According to PBEsol, beta-Sn (space group I41/amd) (-1.5% biaxial strain in the (001) plane) has a calculated energy band gap of 0.00 eV. In experiments on unstrained Sn (I41/amd), the band gap is 0 eV (a metal, no gap).